DFT results

SrHgBiH (P3m1) was studied in r2SCAN meta-GGA, where its magnetization M equals 0.00 μB per atom.
Within r2SCAN meta-GGA, Rb2MoO6Se (#62) is found to have a volume of 17.5 Å^3/atom. Measurements on Rb2MoO6Se (Pnma) find a volume of 17.39 Å³/atom (diffraction).
Within HSE06 hybrid DFT, SbNS2F6 (#12) is found to have a computed direct band gap of 3.49 eV.
La2GeCl2 (#166) (temperature: 300) was studied in Boltzmann equation in r2SCAN+D4, where its orientation-averaged phonon thermal conductivity at 300 K from r²SCAN Boltzmann transport calculations equals 5.07 W m⁻¹ K⁻¹.
Na2LiCoF6 (P-31m) was studied in r2SCAN+U (remark: the magnetic order is undecided), where its magnetization M equals 0.00 μB per atom.
Within r2SCAN meta-GGA, BeRaO2 (#64) is found to have a magnetization M of 0.00 μB per atom.
Within r2SCAN+rVV10, NbOCl2 (Pmn21) is found to have a calculated density of 3.71 g/cc, a ΔE vs. competing phases of -37 meV per atom and a cohesive energy of the solid of 5.19 eV atom⁻¹.
HfCuLiSe3 (#36) was studied in r2SCAN, averaged at 300 K, where its mean hole effective mass m_h* equals 1.18 mₑ.
Ta5Se2 (I4/mmm) was studied in r2SCAN meta-GGA, where its rms Fermi velocity equals 4.20 10⁵ m/s and its r2SCAN mean in-plane plasma frequency ω_p,∥ equals 4.30 eV.
Within r2SCAN meta-GGA, SnPd2Y (#225) is found to have a highest Γ-point phonon frequency without LO–TO splitting of 171 cm⁻¹, a frequency of the lowest-lying optical mode of 53 cm⁻¹ and an Y vibrational wavenumber (in phase with its own images) of 151 cm⁻¹.
Within r2SCANh, TiNd2O2Se3 (#20) is found to have a volume of 21.2 Å^3/atom.
Within r2SCAN+rVV10, ScLiSe2 (#166) is found to have a volume of 20.3 Å^3/atom.